Calculated properties

When MgHg3O4 in P3m1 is calculated with MACE-MPA-0 (machine-learned potential), the formation energy is -0.9 eV/atom. We ran HSEsol on the neutral antimony vacancy in Al5P3Sb2 in I-4m2 (30-atom cell) (remark: doubtful: the moment doesn't fit the electron count, so bands are partly filled on this k-mesh) and found that its computed largest spacing between adjacent energy levels near the Fermi level is 0.548 eV, its computed E_LUMO − E_HOMO is 0.000 eV, its total magnetic moment per cell is 0.750 μ_B and its highest spin moment of any atom is 0.034 μ_B. We ran SCAN on the (0001) Li3Bi surface in P63/mmc (16.9 Å film) and found that its IP is 3.1 eV. Experiment gives Li3Bi (Fm-3m) an ionisation energy of 3.6 eV (photoemissive threshold). We ran DFT (PBEsol) on ScZnAlO4 in R3m and found that its wavenumber of the lowest-lying optical phonon at the Brillouin zone centre (negative if imaginary) is 108.4 cm⁻¹. We ran DFT-LDA on bismuth incorporated on the molybdenum sublattice in 2H-MoS2 in P63/mmc (1 in 8) (remark: doubtful) and found that its total magnetic moment per cell is 0.001 μ_B and its highest spin moment of any atom is 0.000 μ_B. We ran PET-OMat-S (machine-learned potential) on copper incorporated on the manganese sublattice in MnS in R-3m (1 in 14) and found that its ΔE_sub is 0.7 eV. When B1 RbF is calculated with SevenNet-0 (machine-learned potential), the volume is 23 A^3/atom. In the lab, it shows a volume of 22.43 Å³/atom (diffraction). When Tl6NbAsSe8 in P-43m is calculated with DFT (PBE), the electron effective mass m* is 0.38 m_0.